First-principles data

SiAs (R-3m); HSE; theoretical lowest direct bandgap 2.15 eV; theoretical Eg^SOC 1.06 eV [measured: SiAs (C2/m): band gap = 1.45 eV (powder, diffuse reflectance)]
Mg3Ag2 (I4/mmm); r²SCAN; distance between the nearest magnesium and silver atoms 2.83 angstrom